DFT results

Calculations on La₂CoSn (space group #160) with BEEF-vdW yield a volume of 26 Å³/atom. Calculations on AgAlTe2 (space group Pmn21) (+1.6% biaxial strain in the (100) plane, other dimensions held) with PET-OMat-S (machine-learned potential) yield a min. optical phonon freq. at Γ (imag. as negative) of 27.46 cm^-1. With optB88-vdW, we obtain for ZrSnO₄ (space group #65) (at a pressure of 2 GPa) a calculated VBM–CBM gap of 2.1 eV. With MACE-MPA-0 (machine-learned potential), we obtain for Ga₂AlB₂N₅ (space group #8) (remark: without LO-TO splitting) a highest phonon wavenumber at q = 0 (without LO–TO splitting) of 963 cm^-1. Calculations on RbKO (space group #166) with GGA-PBEsol yield an elastic tensor component C33 of 30.80 GPa, an elastic tensor component C44 of 20.41 GPa, a Poisson's ratio (Voigt–Reuss–Hill average) of 0.324, a longitudinal acoustic velocity (polycrystalline average) of 3.582 km s⁻¹, a polycrystalline transverse sound velocity of 1.827 km s⁻¹ and a ΘD (elastic) of 214.2 K. With GGA-PBEsol, we obtain for ZrPd₂Cu (space group #139) (with the lattice vectors of ZrPd₂Au) an intrinsic resistivity at 300 K of 13 uOhm cm. Calculations on AlBAs₂ (space group #115) ((001) biaxial strain, ε = +1%) with r²SCAN yield a min. optical phonon freq. at Γ (imag. as negative) of 133.2 cm^-1, a Tr(κL)/3 at 300 K of 78.97 W/(m·K), a lattice thermal conductivity perpendicular to the c axis at 300 K of 83.07 W/(m·K), a lattice contribution to the c-axis thermal conductivity at 300 K of 70.76 W/(m·K) and a direction-averaged lattice contribution to the thermal conductivity at 300 K with every element isotopically pure of 80.12 W/(m·K). With evGW0@r²SCAN, we obtain for LiY₂AuO₂Te₂ (space group #115) (+0.8% strain applied along the [100] axis) a calculated VBM–CBM gap of 1.6 eV. Calculations on CoSn₂I₆ (space group #12) (with the lattice vectors of CoPb₂I₆) with HSE yield a calculated VBM–CBM gap of 1.8 eV. Calculations on BaCa₂SeO₆ (space group #148) with MACE-MPA-0+D3(BJ) (machine-learned potential) yield a bulk elastic modulus of 94 GPa. Calculations on TlMgYCl₆ (space group #149) with PET-OMat-S (machine-learned potential) yield a bulk elastic modulus of 17 GPa. With HSE, we obtain for Au₄Ag₂ZnCd (space group #139) (+3% strain applied along the [110] axis) (remark: without LO-TO splitting) a highest phonon wavenumber at q = 0 (without LO–TO splitting) of 152 cm^-1. Calculations on Mo₄CuPt₃ (space group #38) with r²SCAN+SOC yield a volume of 15 Å³/atom. Calculations on Zr4Te7Se (space group P3m1) with DFT-LDA (remark: doubtful: it includes the strain energy of another functional's geometry) yield a mixing enthalpy with respect to P-3m1 ZrTe₂ and P-3m1 ZrSe₂ of 5.085 meV atom⁻¹. With r²SCAN, we obtain for LiCuHfBr6 (space group R3) a ΔEf of -1.5 eV atom⁻¹. Calculations on Mo₄Al₃ (space group #191) with HSE yield an electronic DOS in a window of about ±0.2 eV centered on the Fermi energy of 0.481 states/eV per atom. Calculations on ZnPtSb (space group #216) with r²SCAN yield a calculated VBM–CBM gap of 0.0 eV. Calculations on TiNbPd₂ (space group #123) with r²SCAN yield an electronic DOS in a window of about ±0.2 eV centered on the Fermi energy of 1.000 states/eV per atom and an average Fermi velocity of 4.216 10⁵ m/s. With r²SCAN, we obtain for Cd2ZnSe3 (space group P3m1) a volume of 27 Å³/atom. Calculations on NaIBr₆ (space group #148) with r²SCAN yield a VRH shear modulus G of 6.00 GPa, a VRH Young's modulus of 15.51 GPa, an elastic tensor component C11 of 20.58 GPa, an elastic tensor component C12 of 7.16 GPa and an elastic tensor component C13 of 8.28 GPa. With HSE, we obtain for yttrium diselenide (space group #129) a volume of 23 Å³/atom. With HSEsol, we obtain for Mg₂Ti₂Au₂AgZn (space group #115) a volume of 16 Å³/atom. Calculations on ordered Mg₀.₅Cd₀.₅O (space group #59) (with the lattice vectors of MgZnO₂) with HSE yield a calculated VBM–CBM gap of 3.2 eV. With WC, we obtain for ZrTiTa₄Mo₆ (space group #12) an electronic DOS in a window of about ±0.4 eV centered on the Fermi energy of 1.034 states/eV per atom. Calculations on O1-nickel(IV) oxide (space group #164) (-0.75% strain applied along the [1-100] axis) with HSE06+D3(BJ) yield a calculated VBM–CBM gap of 2.4 eV. Calculations on TiNi (space group Pnma) with GGA-PBEsol yield a volume of 13 Å³/atom. In experiments on TiNi (P21/m), the volume is 13.68 Å³/atom (diffraction). With r²SCAN+rVV10, we obtain for WRe3S6Te2 (space group P3m1) a min. optical phonon freq. at Γ (imag. as negative) of 13.87 cm^-1. With GGA-PBEsol, we obtain for Ti₃C₂N (space group #164) a ρλ perpendicular to the c-axis of 10.93 10⁻¹⁶ Ω m², a bulk resistivity × MFP, c direction of 16.80 10⁻¹⁶ Ω m², a Poisson's ratio (Voigt–Reuss–Hill average) of 0.199, a longitudinal acoustic velocity (polycrystalline average) of 10.37 km s⁻¹, a polycrystalline transverse sound velocity of 6.357 km s⁻¹ and a ΘD (elastic) of 979.8 K. Calculations on Ni₃Ag₃Sn₂ (space group #187) with r²SCAN+rVV10 yield an electronic DOS in a window of about ±0.2 eV centered on the Fermi energy of 0.574 states/eV per atom. With PET-OMAD-S+D3(BJ) (machine-learned potential), we obtain for Li₂SnI₆ (space group #148) a min. optical phonon freq. at Γ (imag. as negative) of 55.85 cm^-1. With HSE, we obtain for BaHfAs2O8 (space group P-3) a calculated minimum direct band gap of 6.173 eV and an orientationally averaged effective hole mass (harmonic average) of 1.946 m0. Calculations on BaZnOS (space group P63mc) with r²SCAN+D3(BJ)-ATM yield a static εr of 11.